| crystal | symmetry | case | theory | atomic volume [A^3/atom] | measured |
|---|---|---|---|---|---|
| AlHgAg2Sc4 | R-3m, #166 | - | r2SCAN | 20.3 | - |
| Sc2ZrPd | P4/mmm | +0.5% biaxial strain in the (001) plane | PET-OMAD-S (machine-learned potential) | 20.0 | - |
| tetragonal silver indium sulfide | - | uniaxial [110] strain of -1.5% | r2SCAN | 24.5 | unstrained AgInS2 (I-42d): volume 24.16 Å³/atom (diffraction) |
| Ba2IrC6 | Fm-3m | - | MS-PBEl | 13.7 | - |
| C7H8Cl2O4 | C2 | - | HSE06+D3 | 11.3 | volume 11.42 Å³/atom (100 K, diffraction) |
| ordered Ga0.8Al0.2Sb | Cm, #8 | +1.6% equibiaxial strain in (11-20) | r2SCAN | 29.7 | - |
| stannite HgCu2GeS4 | - | +1% equibiaxial strain in (100) | LDA | 19.0 | unstrained HgCu2GeS4 (I-42m): volume 19.84 Å³/atom (diffraction) |
| zinc cyanamide | R-3m, #166 | - | r2SCAN+rVV10 | 10.5 | ZnCN2 (I-42d): volume 13.16 Å³/atom (293 K, diffraction) |
| mercuric chloride | Pnma, #62 | +3% equibiaxial strain in (100) | PET-OMat-S+D3(BJ) (machine-learned potential) | 28.9 | unstrained HgCl2 (Pnma): volume 27.37 Å³/atom (diffraction) |
| In4Pd6SnPb | C2/m | -0.5% biaxial strain in the (100) plane | r2SCAN | 18.1 | - |
| Hf4N3 | C2/m, #12 | -3% equibiaxial strain in (001) | PBEsol | 12.5 | - |
| cadmoselite (cadmium selenide) | - | - | OFR2 | 28.3 | volume 28.05 Å³/atom (diffraction) |
| In4B2As5Sb | P3m1, #156 | - | LDA | 23.3 | - |
| CsCl-type lead sulfide | - | under 6 GPa | vdW-DF3-opt1 | 21.7 | PbS (Fm-3m) at ambient pressure: volume 26.06 Å³/atom (250 K, diffraction) |
| Cd2Zn4SeTe5 | P3m1 | - | PET-OMat-S (machine-learned potential) | 30.7 | - |
| AuScCa2S6 | Fm-3m, #225 | - | PBEsol | 22.1 | - |
| ZrBi2Li2O4Se2 | I4/mmm, #139 | - | r2SCAN+D3(BJ) | 15.3 | - |
| CuCaO2 | Cmmm, #65 | +3% equibiaxial strain in (010) | HSE06 | 12.4 | - |
| Zn2MgO3 | P3m1, #156 | uniaxial [11-20] strain of +1.2% | SevenNet-l3i5+D3(BJ) (machine-learned potential) | 12.1 | - |
| ordered Ba0.75Sr0.25TaIr | I4mm, #107 | - | SG4 | 26.1 | - |
| ZrNbCAs | P-3m1 | +2.4% biaxial strain in the (10-10) plane | r2SCAN | 15.8 | - |
| BAl2P2As | P3m1 | - | r2SCAN | 18.3 | - |
| Ni2Rh3Ba | P6/mmm, #191 | - | HSE06 | 16.6 | - |
| La4O3 | I4/mmm, #139 | - | MACE-MPA-0 (machine-learned potential) | 19.2 | - |